Computed values

With HSE06 hybrid DFT, we obtain for ZnSiAsP in I2$_1$2$_1$2$_1$ a computed band gap of 1.81 eV.
Calculations on LaYO$_3$ in P-6m2 with DFT (PBEsol) yield a one-third of the trace of the high-frequency dielectric tensor of 3.658, a mean long-wavelength refractive index of 1.913 and a double refraction (n$_e$ − n$_o$) of 0.252.
With GW (G0W0 from PBE), we obtain for ScAuO$_2$ in P6$_3$/mmc a computed smallest valence-to-conduction band gap at the same k-point of 2.890 eV.
Calculations on LuAlB$_2$O$_6$ in R-3 with HSE06+BSE (remark: doubtful) yield a binding energy of the first direct exciton of 2.509 eV, a first bright exciton energy E$_X$ of 5.553 eV and a BSE refractive index at 589 nm of 1.875.
Calculations on TaNbPt$_2$Pd$_8$ in C2/m (+4.5% uniaxial strain along [100]) with r2SCAN+SOC yield a computed band gap of 0.00 eV.
With DFT (PBEsol), we obtain for GeO in Fm-3m an average volume per atom of 13.0 A^3/atom.
With DFT (PBEsol), we obtain for Sc2InN3 in Immm (at 10 GPa) (remark: without LO-TO splitting) an ω$_{max}$(Γ) of 581 cm^-1.
Calculations on ordered AlP$_{0.25}$As$_{0.75}$ in P-4m2 with DFT (PBEsol) yield an aggregate shear-wave velocity V$_S$ of 3.477 km/s and an elastic Debye temperature θ$_D$ of 409.8 K.
Calculations on CaScNi$_2$Al$_4$ in Amm2 (on the lattice of YScNi2Al4) with DFT (PBEsol) yield an average DOS within approximately ±0.2 eV of the Fermi level of 0.530 states/eV per atom.
With r2SCAN meta-GGA, we obtain for AuIn2 in Fm-3m (+1.6% uniaxial strain along [111]) a lowest ω$_{opt}$(Γ) (< 0 if imaginary) of 113.3 cm^-1.
With HISS, we obtain for LuMg$_5$Pd$_3$Zn$_3$ in Imm2 an average DOS within approximately ±0.4 eV of the Fermi level of 0.299 states/eV per atom.
With HSE06 hybrid DFT, we obtain for Li2PbGeS3Se in Cm (+2% biaxial strain in the (010) plane) a computed smallest valence-to-conduction band gap at the same k-point of 2.993 eV.
Calculations on CsNaH2I4 in I422 with PET-MAD-S 1.6 (machine-learned potential) yield a lowest ω$_{opt}$(Γ) (< 0 if imaginary) of -75.62 cm^-1.
With DFT (PBEsol), we obtain for ordered Sn$_{0.6}$Ge$_{0.1}$Si$_{0.3}$ in R3m a lattice parameter a of 4.315 angstrom, a lattice constant c of 53.47 angstrom, a calculated density of 5.022 g/cm³ and an average nearest-neighbor distance of 2.603 angstrom.
Calculations on SbGeSi$_6$ in R3 with PET-OMat-S (machine-learned potential) yield an enthalpy of formation of 0.22 eV atom⁻¹.
Calculations on B3 AlP (+3% biaxial strain in the (111) plane, other dimensions held) with r2SCAN meta-GGA yield a strain-induced change in total energy of 24.43 meV/atom and a mean in-plane stress (negative in compression) of 5.956 GPa.
Calculations on AgCuTlInSe4 in I-4 with PET-OMat-S (machine-learned potential) (remark: without LO-TO splitting) yield an ω$_{max}$(Γ) of 195 cm^-1.
Calculations on SrNiAuCd in R3m (+1.5% biaxial strain in the (11-20) plane) with r2SCAN meta-GGA yield a lattice parameter a of 4.576 angstrom, a lattice constant c of 15.98 angstrom, a calculated density of 7.952 g/cm³, an average nearest-neighbor distance of 2.726 angstrom, a d$_{min}$(Sr–first shell) of 2.962 angstrom and a longest Sr bond length in the first coordination shell of 3.609 angstrom.
With SevenNet-0 (machine-learned potential), we obtain for VZr2 in P6/mmm a VRH shear modulus G of 21.62 GPa, a Young's modulus (Voigt–Reuss–Hill average) of 60.66 GPa, a second-order elastic constant C$_{11}$ of 146.2 GPa, a second-order elastic constant C$_{12}$ of 102.0 GPa, a second-order elastic constant C$_{13}$ of 50.38 GPa and a second-order elastic constant C$_{33}$ of 241.3 GPa.
Calculations on SOF2 in P1 with r2SCAN+D3(BJ) yield a lowest ω$_{opt}$(Γ) (< 0 if imaginary) of 71.86 cm^-1.
Calculations on NiAgIn4 in P4/mmm (at 3 GPa) with r2SCAN meta-GGA yield a lowest ω$_{opt}$(Γ) (< 0 if imaginary) of 78.46 cm^-1.
With r2SCAN meta-GGA, we obtain for Ti$_2$GaSn in I-4m2 an average DOS within approximately ±0.2 eV of the Fermi level of 0.602 states/eV per atom, a Fermi velocity averaged over the Fermi surface of 3.598 10⁵ m/s, a directionally averaged bare plasma frequency of 3.676 eV, an in-plane Drude plasma frequency of 3.629 eV, a Drude ħω_p (c-axis component) of 3.768 eV and an orientationally averaged ρλ figure of merit of 14.64 10⁻¹⁶ Ω m².
Calculations on rhombohedral BaTiO$_3$ (at 15 GPa) with rigid-ion Morse (force field) yield an average volume per atom of 11.9 A^3/atom. Measurements on BaTiO3 (R3m) at ambient pressure find a volume of 12.84 Å³/atom (diffraction).
Calculations on Hf$_2$ZrTiO$_8$ in Cmm2 with r2SCAN+rVV10 yield an average volume per atom of 12.0 A^3/atom.